DFT results

crystal	symmetry	method	remark	result	experiment
indium niobium sulfide (In2Nb3S6)	P-62m	r2SCAN	the magnetic order is undecided	highest magnetic moment on any atom 0.05 Bohr magnetons; magnetisation μ0M 0.03 T; spin polarization ratio at the Fermi energy (absolute value) 18 %	-
iron gallium boride (Fe6Ga2B)	P-3m1	r2SCAN	-	highest magnetic moment on any atom 2.42 Bohr magnetons; magnetisation μ0M 1.59 T; spin polarization ratio at the Fermi energy (absolute value) 36 %; min(E_non-FM) − EFM 55 meV per magnetic atom	-
MgZnFe4O8	R3m	r²SCAN+U	-	highest magnetic moment on any atom 3.96 Bohr magnetons; magnetisation μ0M 0.78 T; min(E_non-FM) − EFM -132 meV per magnetic atom	Mg0.5Zn0.5Fe2O4 (alloy, Fd-3m): saturation magnetisation 0.35 T (ceramic)
quaternary Heusler MnCoRhSn	F-43m	r2SCAN	-	highest magnetic moment on any atom 3.72 Bohr magnetons; magnetisation μ0M 1.04 T; spin polarization ratio at the Fermi energy (absolute value) 43 %; min(E_non-FM) − EFM 145 meV per magnetic atom	saturation moment per atom 1.208 μB (5 K, SQUID magnetometry)
GdScO3 (gadolinium scandate)	Pnma	HSE06	the magnetic order is undecided	highest magnetic moment on any atom 6.86 Bohr magnetons; magnetisation μ0M 0.00 T; min(E_non-FM) − EFM -1 meV per magnetic atom	-
intermetallic MnCuGa	Imma	r2SCAN	-	highest magnetic moment on any atom 4.01 Bohr magnetons; magnetisation μ0M 0.00 T; spin polarization ratio at the Fermi energy (absolute value) 0.00 %; min(E_non-FM) − EFM -103 meV per magnetic atom	-
intermetallic MnFe4Ga	P3m1	r2SCAN	-	highest magnetic moment on any atom 2.65 Bohr magnetons; magnetisation μ0M 2.00 T; spin polarization ratio at the Fermi energy (absolute value) 5 %; min(E_non-FM) − EFM 40 meV per magnetic atom	-
Fe4(PO4)3	Cc	r²SCAN+U	-	highest magnetic moment on any atom 3.98 Bohr magnetons; magnetisation μ0M 0.00 T; min(E_non-FM) − EFM -17 meV per magnetic atom	-
calcium bismuth manganese oxide (Ca2BiMnO6)	P-1	HSE06	-	highest magnetic moment on any atom 3.30 Bohr magnetons; magnetisation μ0M 0.00 T; min(E_non-FM) − EFM -15 meV per magnetic atom	-
spinel manganese chromite	-	r²SCAN+U	-	highest magnetic moment on any atom 4.02 Bohr magnetons; magnetisation μ0M 0.15 T; min(E_non-FM) − EFM -25 meV per magnetic atom	saturation moment per atom 0.176 μB
silver nickel fluoride (Ag3NiF6)	P21/c	r²SCAN+U	-	highest magnetic moment on any atom 1.68 Bohr magnetons; magnetisation μ0M 0.09 T; min(E_non-FM) − EFM 2 meV per magnetic atom	-
TbCuSO7H3	Pnma	r²SCAN+U	4f moments left out; the magnetic order is undecided	highest magnetic moment on any atom 0.73 Bohr magnetons; magnetisation μ0M 0.08 T; min(E_non-FM) − EFM 0.0 meV per magnetic atom	-